Computed values

According to PET-OMat-S (machine-learned potential), HfTiSi8C10 in Cm has a V/N of 11.3 Å^3/atom.

At the vdW-DF-cx level, La4Pb3 in I-43d shows a theoretical band-gap energy of 0.00 eV.

Experiment gives unstrained SnO2 (P42/mnm) a volume of 11.97 Å³/atom (diffraction). According to DFT-PBE, SnO2 (tin dioxide) in P3121 (biaxially strained by -0.5% in the (10-10) plane) has a V/N of 18.4 Å^3/atom.

According to HSE06@PBE, a nanosheet of MgZnPI (uniaxial strain of +3% in the sheet plane, transverse to the shortest primitive vector, no Poisson relaxation) (remark: doubtful) has an electron affinity of 1.89 eV.

At the SCAN level, TaNbC2 in Pmm2 shows an enthalpy of formation of -0.20 eV per atom.

At the DFT-PBE level, Pb2BiTaO6 in Amm2 shows an average electron effective mass of 0.52 mₑ.

At the PET-OMAD-S (machine-learned potential) level, Ge3Si5 in Cm (+2% uniaxial strain along [100]) shows a V/N of 21.1 Å^3/atom.

According to DFT-PBE, GaAlO3 in R-3 (biaxially strained by +2.4% in the (10-10) plane) has a V/N of 9.7 Å^3/atom.

At the CHGNet 0.3.0 (machine-learned potential) level, Cs2NaAlF6 in Fm-3m (on the lattice of Cs2NaFeF6) shows an incompressibility of 28 GPa.

At the MACE-MPA-0 (machine-learned potential) level, MoNb2N3 in Immm shows an enthalpy of formation of -0.65 eV per atom.

At the DFT-PBE level, Sc2RuBiO6 in R3 shows a density ρ of 6.443 g/cc, a mean NN distance of 2.082 Å, a unit cell dimension a of 5.478 Å, a c-axis length of 14.76 Å and a mean Ru-site bond distance (CN = 6) of 2.099 Å.

At the DFT-PBE level, Sc2GaAlO6 in Cm shows a theoretical Eg^dir of 3.644 eV.

According to vdW-DF2, PtSeTe in P3m1 (at 1.5 GPa) (remark: doubtful: it relaxed to a cell whose proportions differ from the given one's by over 8%) has a lowest optical phonon frequency at Γ (imaginary shown as negative) of 110.3 cm^-1.

At the DFT-PBEsol level, NbO2 (niobium dioxide) in I41/a (biaxially strained by +0.75% in the (001) plane) shows a lattice strain perpendicular to the (001) planes of -0.644 %.

At the rev-vdW-DF2 level, AlB5P6 in Pm shows a first-shell ⟨d⟩ at the P site of 2.000 Å.

At the DFT-PBEsol level, a nanosheet of PbGeCTe (ε_biax = +2% in plane) shows a density of states within about 0.2 eV of the Fermi energy of 0.237 states/eV per atom and an avg. in-plane σ2D (tension > 0) of 4.464 N/m.

Experiment gives ReSTe (F-43m) a volume of 21.11 Å³/atom (296 K, diffraction). According to PBE+D3(BJ), ReSTe in R3m has a V/N of 20.1 Å^3/atom.

According to DFT (LDA), W3Mo2 in Fmmm has a density of states within about 0.2 eV of the Fermi energy of 0.555 states/eV per atom.

According to SevenNet-0 (machine-learned potential), FeCoB2 in Amm2 (uniaxially strained by +1% along [100]) has a strain energy per atom of 0.432 meV per atom and a uniaxial normal stress (compression negative) of 1.865 GPa.

At the DFT-PBEsol level, NaLiTe2 in P63/mmc (remark: without LO-TO splitting) shows a maximum zone-center phonon frequency (no LO-TO splitting) of 207 cm^-1.

According to DFT-PBE, Mg2Sn2As3 in R3m (biaxially strained by -3% in the (10-10) plane, cell otherwise fixed) has a density of states within about 0.2 eV of the Fermi energy of 0.307 states/eV per atom, a strain energy per atom of 14.15 meV per atom and a mean in-plane stress (negative in compression) of -3.470 GPa.

At the DFT-PBE level, Rb2PtF6 (rubidium hexafluoroplatinate(IV)) in P-3m1 (strained +1.5% in shear between [11-20] and [1-100]) shows a static dielectric constant κ of 7.5.

At the DFT (LDA) level, theta-CuGa2 (biaxially strained by +1.5% in the (001) plane) (remark: doubtful) shows a strain energy per atom of 2.248 meV per atom.

At the WC level, WC-type molybdenum phosphide shows a density of states within about 0.2 eV of the Fermi energy of 0.375 states/eV per atom and an average electron speed at the Fermi level of 6.438 10⁵ m/s.

At the DFT-PBEsol level, MgHfSi2O7 in C2 (biaxially strained by +2.4% in the (010) plane, cell otherwise fixed) shows a hole effective mass mh* harmonically averaged over directions of 2.598 mₑ.

At the GW (G0W0 from PBE) level, WSTe in R3m shows a theoretical band-gap energy of 0.78 eV.

Measurements on unstrained CdSe (P63mc) find a band gap of 1.7 eV (bulk). According to PBEsol0, wurtzite CdSe in P63mc (+2% uniaxial strain along [0001]) has a theoretical Eg^dir of 1.848 eV.

At the rSCAN level, Cd3ZnPbSeTe4 in C222 (remark: doubtful: it includes the strain energy of another functional's geometry) shows an enthalpy of formation of -0.49 eV per atom.

According to CHGNet 0.3.0 (machine-learned potential), Ba2NiVO6 in P4/mmm (remark: without LO-TO splitting) has a maximum zone-center phonon frequency (no LO-TO splitting) of 619 cm^-1.

At the DFT-PBEsol level, a nanosheet of W2MoS3Se3 (ε_biax = +1% in plane) shows a hole effective mass mh* harmonically averaged over directions of 2.037 mₑ.

At the AM05 level, BaCa2F6 in P-3m1 (+1.6% biaxial strain in the (0001) plane, other dimensions held) shows a theoretical band-gap energy of 6.72 eV.

At the DFT-HSE06 level, CdHgSe2 in P-4m2 shows a theoretical band-gap energy of 0.68 eV.